First-principles data

At the HSE06 level, LaAgOSe in P4/nmm, #129 shows a calculated band-gap energy of 2.2 eV.
According to r²SCAN+D3(BJ)-ATM, Be₂Zn₂Se₃S in Cm, #8 (remark: doubtful: it includes the strain energy of another functional's geometry) has a formation energy referenced to the Cm phases of BeZnSe₂ and BeZnS₂ of 13.45 meV/atom.
According to HSE06, ScBiSe3 in P21/m has a calculated direct band gap of 1.864 eV.
According to N12, Cd₃Hg₂S₄Te in Imm2, #44 (+3% biaxial strain in the (100) plane) has a minimum optical phonon frequency ω_min at the Γ point (imaginary modes negative) of 13.12 cm^-1.
At the HSE06 level, Cu₃VSe₃Te in R3m, #160 (on the lattice of Cu3VS3Te) (remark: without LO-TO splitting) shows an ω_max(Γ) of 363 cm^-1.
When NbC (cubic, Fm-3m) is measured, the density is 7.82 g/cm³ (theoretical (fully dense)). At the r²SCAN level, NbC in Pm-3m, #221 shows a ρ of 6.255 g/cc, a mean NN distance of 2.186 angstrom, a cell parameter a of 4.372 angstrom and a mean C-site bond distance (CN = 4) of 2.186 angstrom.
According to PBEsol, Hf₃Au₂ in I4/mmm, #139 has a minimum optical phonon frequency ω_min at the Γ point (imaginary modes negative) of 82.54 cm^-1.
At the PET-MAD-S 1.6 (machine-learned potential) level, Rb₃K₃TeS₂Se₃ in R3, #146 shows a cell volume per atom of 37 Å3/atom.
At the PET-MAD-S 1.6 (machine-learned potential) level, Pb₂F₂ClBr in P4mm, #99 shows an elastic modulus C44 of 19.57 GPa, a Poisson's ratio ν_H in the Hill approximation of 0.317, a longitudinal sound velocity v_l (polycrystalline) of 3.105 km s⁻¹, a polycrystalline transverse sound velocity of 1.606 km s⁻¹ and a Θ_D (elastic) of 192.2 K.
According to r²SCAN+D3(BJ), In₃GaSe₂S₂ in R3m, #160 (+2% biaxial strain in the (0001) plane) has a cell volume per atom of 27 Å3/atom.
At the HSE06 level, double perovskite Ba₂ScNbO₆ in Fm-3m, #225 (at 16 GPa) shows a calculated direct band gap of 4.386 eV.
In the lab, unstrained ZnGeAs2 (I-42d) shows a band gap of 1.15 eV. According to evGW0@r²SCAN, chalcopyrite ZnGeAs₂ (-1% uniaxial strain along [100]) has a calculated band-gap energy of 1.2 eV.
At the HSE06+BSE level, AlB2N3 in I-4m2 shows an E_b (lowest direct exciton) of 0.384 eV, a first bright exciton energy E_X of 4.571 eV and a n_BSE(589 nm) of 2.220.
According to PBEsol, CoPd3Ni8 in C2/m has a total magnetic moment per atom of 0.7 μB per atom.
As measured, unstrained GaN (P63mc) has a highest zone-centre phonon of 692 cm⁻¹ (300 K, inelastic x-ray scattering). At the LDA level, wurtzite GaN (+6.75% shear strain between [1-100] and [11-20]) (remark: without LO-TO splitting) shows an ω_max(Γ) of 697 cm^-1.
At the PBEsol level, CsGeF3 in R3c (remark: without LO-TO splitting) shows an ω_max(Γ) of 530 cm^-1.